CoMn2S4 (C2/m) was studied in DFT-r2SCAN, where its magnetization M equals 0.7 μB/atom.
Within DFT-r2SCAN, tetragonal Ba2CaCu2ZnO6 (P4/mmm) is found to have a magnetization M of 0.0 μB/atom.
orthorhombic Fe5Co3 (Imm2) was studied in DFT-r2SCAN, where its magnetization M equals 2.4 μB/atom.
orthorhombic VCrC (P2_12_12) was studied in DFT-r2SCAN, where its magnetization M equals 0.0 μB/atom.
Within r2SCAN+rVV10, NpHCl5 (C2/c) is found to have a magnetization M of 0.4 μB/atom.
tetragonal CeRePO (P4/nmm) was studied in DFT-r2SCAN, where its magnetization M equals 0.2 μB/atom.
Within DFT-r2SCAN, MnAu4 (C2/m) is found to have a magnetization M of 0.9 μB/atom. In the lab, MnAu4 (Ni4Mo type, I4/m) shows a saturation moment per atom of 0.83 μB (0 K, ordered state).
orthorhombic PtRhO4 (Cmmm) was studied in DFT-r2SCAN, where its magnetization M equals 0.1 μB/atom.
Within DFT-r2SCAN, tetragonal Sr2Cr2OSe2F2 (I4/mmm) is found to have a magnetization M of 0.0 μB/atom.
orthorhombic CaAg7F12 (Immm) was studied in DFT-r2SCAN, where its magnetization M equals 0.0 μB/atom.
Within DFT-r2SCAN, tetragonal CrMnAu2 (I-4m2) is found to have a magnetization M of 0.0 μB/atom.
tetragonal PdPt3 (I4/mmm) was studied in DFT-r2SCAN, where its magnetization M equals 0.4 μB/atom.
Within DFT-r2SCAN, monoclinic Y2ScIn (P2_1/m) is found to have a magnetization M of 0.0 μB/atom.
hexagonal Sc6RhAs2 (P-62m) was studied in DFT-r2SCAN, where its magnetization M equals 0.4 μB/atom.
trigonal AgNiPuO6 (P-31c) was studied in r2SCAN+U, where its magnetization M equals 0.1 μB/atom.
monoclinic Hf4MnNiP2 (Pm) was studied in DFT-r2SCAN, where its magnetization M equals 0.0 μB/atom.
tetragonal Ti4CoGa3 (P4/mmm) was studied in DFT-r2SCAN, where its magnetization M equals 0.0 μB/atom.
tetragonal Rb4U3PuO12 (I4/mmm) was studied in r2SCAN+U, where its magnetization M equals 0.0 μB/atom.
cubic HfNi4Ir (F-43m) was studied in DFT-r2SCAN, where its magnetization M equals 0.3 μB/atom.
Within DFT-r2SCAN, tetragonal MnFeAl2 (I4/mmm) is found to have a magnetization M of 0.0 μB/atom. When MnFeAl2 (alloy, Pm-3m) is measured, the saturation moment per atom is 0.44 μB (2 K, SQUID).
Within r2SCAN+U, BaSrNp2O6 (Cmmm) is found to have a magnetization M of 0.0 μB/atom.
Within DFT-r2SCAN, orthorhombic Sc5CrRu6 (Immm) is found to have a magnetization M of 0.1 μB/atom.
ZnMnSnSe4 (Imma) was studied in DFT-r2SCAN, where its magnetization M equals 0.0 μB/atom.
Within DFT-r2SCAN, orthorhombic Ta6Mn5Fe (Immm) is found to have a magnetization M of 0.0 μB/atom.